First-principles data

Calculations on TaVN$_{2}$ [Pmma] with HSE yield a theoretical band gap of 0.00 eV.

With r²SCAN, we obtain for beta-Co2As2O7 [C2/m] a cell volume per atom of 11.8 Å^3/atom. In the lab, Co2As2O7 (P-1) shows a volume of 11.81 Å³/atom (295 K, diffraction).

Calculations on SrBa3S4 [P4/mmm] with GGA-PBEsol yield a C$_{13}$ of 17.85 GPa, a C$_{33}$ of 108.0 GPa, a C$_{44}$ of 19.46 GPa, a Poisson's ratio (Voigt–Reuss–Hill average) of 0.260, a polycrystalline longitudinal sound velocity of 4.451 km/s and a transverse elastic wave velocity in the polycrystal of 2.535 km/s.

With BEEF-vdW, we obtain for CaNiAsN [P4/nmm] a N(E) within ~0.2 eV of E$_{F}$ of 0.465 states/eV per atom.

Calculations on TiTaNbRh [F$\bar{4}$3m] with HSE yield a N(E) within ~0.2 eV of E$_{F}$ of 0.849 states/eV per atom.

Calculations on PNO [I2$_{1}$2$_{1}$2$_{1}$] (biaxially strained by +1% in the (010) plane) with GGA-PBEsol yield an E$_{strain}$ of 1.043 meV/atom and a mean in-plane normal stress in the tension-positive convention of 1.733 GPa.

With r²SCAN, we obtain for Cd3Al2GaSb3Te3 [Cm] a ΔH$_{f}$ of -0.39 eV/atom.

Calculations on ordered ZnSe$_{0.625}$Te$_{0.375}$ [P3m1] with GGA-PBEsol yield a ΔH$_{f}$ of -0.54 eV/atom.

Calculations on RbHI$_{2}$ [I4/mcm] with GGA-PBEsol yield a total (electronic + ionic) dielectric constant of 8.0.

Calculations on Nb [Fddd] (under 9 GPa pressure) with HISS yield a N(E) within ~0.2 eV of E$_{F}$ of 0.826 states/eV per atom and a ⟨v$_{F}$⟩ of 6.779 10⁵ m/s.

With LDA, we obtain for TiIrCu [I4mm] (fixed TiNiCu cell) a N(E) within ~0.2 eV of E$_{F}$ of 0.322 states/eV per atom, a ⟨v$_{F}$⟩ of 2.811 10⁵ m/s, an isotropically averaged Drude plasma energy of 2.500 eV, an in-plane Drude plasma frequency of 2.744 eV, an unscreened plasma frequency along c of 1.920 eV and a ρ × λ (directional average) of 33.59 10⁻¹⁶ Ω m².

With GGA-PBEsol, we obtain for LaPd3Si [P4mm] a N(E) within ~0.2 eV of E$_{F}$ of 0.582 states/eV per atom, a Hill shear modulus of 42.19 GPa, a polycrystalline Young's modulus (Hill) of 114.3 GPa, a C$_{11}$ of 177.6 GPa, a C$_{12}$ of 78.78 GPa and a C$_{13}$ of 123.5 GPa.

Calculations on CoB [P6$_{3}$/mmc] (fixed PtB cell) with r²SCAN (remark: doubtful) yield a frequency of the lowest Γ-point optical mode (negative values denote imaginary frequencies) of -708.9 1/cm.

Calculations on Mn$_{2}$OsSn [F$\bar{4}$3m] with r²SCAN (remark: doubtful; without LO-TO splitting) yield a maximum zone-center phonon frequency (no LO-TO splitting) of 232 1/cm.

Calculations on Sc$_{2}$RuAl [Fm$\bar{3}$m] with SOGGA11 yield a theoretical band gap of 0.00 eV.

Calculations on YTeBr [Pmmn] (under biaxial strain of +2% in the (001) plane, other dimensions fixed) with DD-RSH-CAM yield a theoretical band gap of 2.73 eV.